Simulation summary

We ran r²SCAN+rVV10 on Sb$_2$Se$_2$S [R$\bar{3}$m, No. 166] and found that its net moment is 0.00 μB per atom.
We ran r²SCAN+U on Bi7Ni2Fe3O18 [P3] and found that its net moment is 0.00 μB per atom.
We ran r²SCAN+rVV10 on SrAu2(SO4)4 [C2/c] and found that its net moment is 0.00 μB per atom.
We ran r²SCAN+rVV10 on Ag4Te5Se3 [P-3m1] and found that its net moment is 0.00 μB per atom.
When RbK(IO3)2 [P21/c] is calculated with r2SCAN, the net moment is 0.00 μB per atom.
We ran r²SCAN+rVV10 on Lu3BC3 [P4/mmm] and found that its net moment is 0.00 μB per atom.
When LiZnGe [P4/nmm, No. 129] is calculated with PBEsol, the net moment is 0.00 μB per atom.
When Lu$_2$RhIr [P4/mmm, No. 123] is calculated with r2SCAN, the net moment is 0.00 μB per atom.
When cubic NaTaO$_3$ [Pm$\bar{3}$m, No. 221] is calculated with r²SCAN+rVV10, the net moment is 0.00 μB per atom.
When RbBi$_3$O$_4$Cl$_2$ [P4/mmm, No. 123] is calculated with r²SCAN+rVV10, the net moment is 0.00 μB per atom.
When Li$_2$CdGe$_3$ [I$\bar{4}$2d, No. 122] is calculated with r2SCAN, the net moment is 0.00 μB per atom.
When Li$_4$BaCu$_3$ [P$\bar{6}$2m, No. 189] is calculated with r2SCAN, the net moment is 0.00 μB per atom.
When TiNbS$_6$ [Pm, No. 6] is calculated with r²SCAN+D4, the net moment is 0.00 μB per atom.
When cubic perovskite BaSiO$_3$ is calculated with r²SCAN+rVV10, the net moment is 0.00 μB per atom.
When beta-SbO2 [C2/c] is calculated with HSE06, the net moment is 0.00 μB per atom.
We ran r²SCAN+rVV10 on ScNHI [Cmcm] and found that its net moment is 0.00 μB per atom.
When IrBe3 [Fm-3m] is calculated with r2SCAN, the net moment is 0.00 μB per atom.
When Ba2Mn2SbAsF2 [Pmma] is calculated with r2SCAN, the net moment is 0.00 μB per atom.
When CsGaCr$_2$O$_8$ [P$\bar{3}$m1, No. 164] is calculated with r2SCAN, the net moment is 0.00 μB per atom.
When Ra2LuAsO6 [Fm-3m] is calculated with r2SCAN, the net moment is 0.00 μB per atom.
When RbBr$_3$ [R$\bar{3}$m, No. 166] is calculated with r²SCAN+rVV10, the net moment is 0.00 μB per atom.
When ErNb$_4$C$_5$ [R$\bar{3}$m, No. 166] is calculated with PBEsol (remark: 4f moments left out), the net moment is 0.00 μB per atom.
We ran PBE on KGa$_2$ [Imma, No. 74] and found that its net moment is 0.00 μB per atom.
We ran PBE on Sr$_3$Pt [I4/mcm, No. 140] and found that its net moment is 0.00 μB per atom.
When Si$_2$PF$_{11}$ [P3m1, No. 156] is calculated with r²SCAN+rVV10, the net moment is 0.00 μB per atom.
We ran r2SCAN on SrPtN [P4/mmm, No. 123] and found that its net moment is 0.00 μB per atom.
When NbOBrF [C2] is calculated with r²SCAN+rVV10, the net moment is 0.00 μB per atom.
When Rh$_3$HgInS$_2$ [R$\bar{3}$m, No. 166] is calculated with r2SCAN, the net moment is 0.00 μB per atom.
When BiBr$_3$ [P2$_1$/c, No. 14] is calculated with r²SCAN+rVV10, the net moment is 0.00 μB per atom.
We ran r2SCAN on Hf$_2$NiRh$_5$ [P4/mmm, No. 123] and found that its net moment is 0.00 μB per atom.
When allabogdanite (Fe$_2$P) is calculated with r2SCAN, the net moment is 1.02 μB per atom. As measured, Fe2P (hexagonal Fe2P type, P-62m) has a saturation moment per atom of 0.9567 μB (magnetisation).
We ran r2SCAN on KPd$_4$P [P4/mmm, No. 123] and found that its net moment is 0.00 μB per atom.